| crystal | symmetry | system | functional | remark | calculated band gap [eV] | observed |
|---|---|---|---|---|---|---|
| Sc$_6$RhTe$_2$ | P$\bar{6}$2m | - | r2SCAN | - | 0.00 | band gap = 0 eV (a metal, no gap) |
| ordered ZnSe$_{0.2}$S$_{0.8}$ | I$\bar{4}$ | - | HSE06 | - | 3.15 | - |
| α-AgSbS$_2$ | C2/c | - | DD-RSH-CAM with spin-orbit coupling | - | 2.08 | band gap = 1.7 eV (miargyrite) |
| MgInGaTe$_4$ | I$\bar{4}$ | - | r2SCAN | - | 1.81 | - |
| ordered Mg$_{0.75}$Zn$_{0.25}$Se | P$\bar{4}$3m | start: r²SCAN | GW (G0W0 from r2SCAN) | - | 4.00 | - |
| ZnPtF$_6$ | R$\bar{3}$ | - | DD-RSH-CAM with spin-orbit coupling | - | 7.33 | - |
| Ag2 Hg1 Sn1 Te4 | I-4 | - | r2SCAN+rVV10 | - | 0.00 | - |
| Mg$_2$Zr$_5$O$_{12}$ | P$\bar{1}$ | - | r2SCAN | - | 4.57 | - |
| orthorhombic perovskite ScAlO$_3$ | - | - | HSE06 | - | 6.57 | - |
| Li2CdGeS4 | Pmn21 | - | HSE06 | - | 3.47 | band gap = 3.05 eV (powder, diffuse reflectance) |
| CuHg$_2$AlTe$_4$ | I$\bar{4}$2m | - | HSE06 | - | 0.98 | - |
| Li$_2$Sn$_2$S$_3$ | C2/m | - | HSE06 | - | 1.57 | - |
| Fe$_3$Co$_2$ | R$\bar{3}$m | - | r2SCAN | - | 0.00 | - |
| Na$_3$VO$_4$ | Pmn2$_1$ | - | r2SCANh | - | 5.48 | - |
| PbZr$_2$O$_6$ | P$\bar{3}$1m | - | B3LYP | - | 2.95 | - |
| Zn$_3$BeTe$_4$ | P$\bar{4}$3m | - | DD-RSH-CAM with spin-orbit coupling | - | 2.86 | - |
| NaErTi$_2$O$_6$ | Pmn2$_1$ | - | r2SCANh | 4f levels left out | 3.82 | - |
| Sr$_3$Sn$_5$ | Cmcm | - | r2SCAN | - | 0.00 | - |
| Rb$_2$PaF$_7$ | C2/c | - | TASK | - | 5.01 | - |
| SrSn$_3$S$_4$ | R$\bar{3}$m | - | HSEsol | - | 0.43 | - |
| Y$_6$TeO$_{12}$ | R$\bar{3}$ | - | HSE06 | - | 4.81 | - |
| LiBa$_2$Pd | P6$_3$/mmc | - | vdW-DF3-opt2 | - | 0.00 | - |
| γ-Y$_2$Si$_2$O$_7$ | P2$_1$/c | - | G0W0 with spin-orbit coupling | - | 7.77 | - |
| AlGe | Pnnm | - | r2SCAN | - | 0.21 | - |